AgBaSbSe3 [P21/m, No. 11], bismuth-for-antimony substitution, site fraction 1/4 by DFT (r2SCAN) -> unit-cell edge length a 8.705 Å, b-axis length 4.296 Å, c-axis length 9.528 Å, mean distance between the dopant and its 6 nearest neighbours 2.958 Å, relative change in mean atomic volume 0.765 %
Pd2Ni2Zn3 [R-3m] by DFT (PBEsol) -> unit-cell edge length a 4.127 Å, c-axis length 18.01 Å, mass density 9.870 g/cm^3, average nearest-neighbor distance ⟨d_NN⟩ 2.486 Å, shortest nearest-neighbor distance 2.420 Å
Hf3GeCN [P-3m1], O substituting for N, 12.5% O by DFT (r2SCAN) -> unit-cell edge length a 3.249 Å, c-axis length 18.80 Å, mean distance between the dopant and its 6 nearest neighbours 2.335 Å, relative change in mean atomic volume 0.091 %
La4PoTe3 [Pm-3m, No. 221], tin-for-polonium substitution, site fraction 1/4 by DFT (r2SCAN) -> unit-cell edge length a 6.535 Å, mean distance between the dopant and its 6 nearest neighbours 3.170 Å, relative change in mean atomic volume 0.093 %
C5Si3TiW [P3m1, No. 156], nitrogen-for-carbon substitution (next to 1 Si and 3 Ti), site fraction 1/20 by DFT (r2SCAN) -> unit-cell edge length a 3.121 Å, c-axis length 13.45 Å, mean distance between the dopant and its 4 nearest neighbours 1.936 Å, relative change in mean atomic volume -0.631 %
ordered Sn0.125Ge0.75Si0.125 [R3m, No. 160], carbon-for-germanium substitution (site 1 of 6), site fraction 1/24 by DFT (r2SCAN) -> unit-cell edge length a 4.033 Å, c-axis length 39.48 Å, mean distance between the dopant and its 4 nearest neighbours 2.127 Å, relative change in mean atomic volume -3.328 %
LiMnBO3 [P-6], Pd substituting for Li, 1 in 6 by DFT (r2SCAN) (remark: not the ground state) -> unit-cell edge length a 8.185 Å, c-axis length 3.163 Å, mean distance between the dopant and its 4 nearest neighbours 2.258 Å, relative change in mean atomic volume 2.552 %
S6Sn5 [C2/m, No. 12] by DFT (r2SCAN) -> unit-cell edge length a 7.564 Å, b-axis length 11.26 Å, c-axis length 7.099 Å, mass density 4.432 g/cm^3, average nearest-neighbor distance ⟨d_NN⟩ 2.613 Å, cell angle beta (conventional cell) 103.0 degrees
Cd2S3Se3Zn4 [Pmm2, No. 25] by DFT (r2SCAN) -> unit-cell edge length a 3.999 Å, b-axis length 4.014 Å, c-axis length 17.19 Å
BRbS3 [P21/c, No. 14] by hybrid DFT (HSE06) -> unit-cell edge length a 7.218 Å, b-axis length 12.02 Å, c-axis length 5.845 Å, mass density 2.605 g/cm^3, average nearest-neighbor distance ⟨d_NN⟩ 2.217 Å, cell angle beta (conventional cell) 104.5 degrees; vs measured: a = 7.082, b = 11.863, c = 5.794 Å (X-ray diffraction, on the paper's own axes)
Ni3Sb2As2 [P21/c] by DFT (r2SCAN) -> unit-cell edge length a 6.144 Å, b-axis length 6.388 Å, c-axis length 6.338 Å
L12 Co3V, iron-for-vanadium substitution, site fraction 1/8 by DFT (r2SCAN) (remark: doubtful: the cells may be in different spin or electronic states, so their differences needn't come from the stated change) -> unit-cell edge length a 3.518 Å, mean distance between the dopant and its 12 nearest neighbours 2.485 Å, relative change in mean atomic volume 3.685 %
HfS2Se6Sn3 [Pm, No. 6], arsenic-for-sulfur substitution (next to 1 Hf and 2 Sn), site fraction 1/4 by r2SCAN+D3(BJ) -> unit-cell edge length a 6.543 Å, b-axis length 3.767 Å, c-axis length 12.43 Å, mean distance between the dopant and its 3 nearest neighbours 2.740 Å, relative change in mean atomic volume 0.389 %
Sr2WAgO6 [C2/m], La substituting for Sr, 1 in 6 by DFT (r2SCAN) -> unit-cell edge length a 10.20 Å, b-axis length 5.645 Å, c-axis length 5.708 Å, mean distance between the dopant and its 7 nearest neighbours 2.516 Å, relative change in mean atomic volume 1.590 %
CaNbRh [P4/nmm], Zr substituting for Ca, 1 in 8 by DFT (r2SCAN) -> unit-cell edge length a 3.211 Å, c-axis length 12.25 Å, mean distance between the dopant and its 9 nearest neighbours 3.050 Å, relative change in mean atomic volume -2.031 %
CdMg3O7Zn3 [Cm, No. 8] by DFT (r2SCAN) -> unit-cell edge length a 10.85 Å, b-axis length 3.270 Å, c-axis length 9.793 Å
Ba2Ir3O9 [I23, No. 197], nitrogen-for-oxygen substitution (site 1 of 2), site fraction 1/18 by DFT (r2SCAN) -> unit-cell edge length a 9.453 Å, mean distance between the dopant and its 2 nearest neighbours 1.831 Å, relative change in mean atomic volume 0.040 %
ordered InP0.25As0.25Sb0.5 [P3m1, No. 156] by DFT (r2SCAN) -> unit-cell edge length a 4.433 Å, c-axis length 14.61 Å
I4InK2Na [P2/m, No. 10] by hybrid DFT (HSE06) -> unit-cell edge length a 8.520 Å, b-axis length 4.926 Å, c-axis length 8.591 Å
Fe3Ga2, (10-11) film, ≈8-Å-thick layer by DFT (PBEsol) -> unit-cell edge length a 4.941 Å, b-axis length 12.61 Å, average nearest-neighbor distance ⟨d_NN⟩ 2.393 Å, vertical distance between the top and bottom atoms 7.359 Å
indium(I) sulfide (In2S) [R-3m, No. 166] by DFT (r2SCAN) -> unit-cell edge length a 3.934 Å, c-axis length 33.88 Å
LaN3Zn3 [P63/mmc, No. 194], gallium-for-zinc substitution (4-fold site), site fraction 1/18 by DFT (r2SCAN) -> unit-cell edge length a 3.482 Å, c-axis length 17.72 Å, mean distance between the dopant and its 4 nearest neighbours 2.026 Å, relative change in mean atomic volume -0.389 %
SeTa2 [P4/nmm, No. 129] by r2SCAN+D3(BJ) -> unit-cell edge length a 3.364 Å, c-axis length 9.905 Å; vs measured: a = 3.375, c = 9.832 Å
ordered Ta0.875Nb0.125N [C2, No. 5], carbon-for-nitrogen substitution (site 4 of 4), site fraction 1/24 by DFT (r2SCAN) -> unit-cell edge length a 6.475 Å, b-axis length 5.097 Å, c-axis length 10.54 Å, mean distance between the dopant and its 6 nearest neighbours 2.224 Å, relative change in mean atomic volume 0.284 %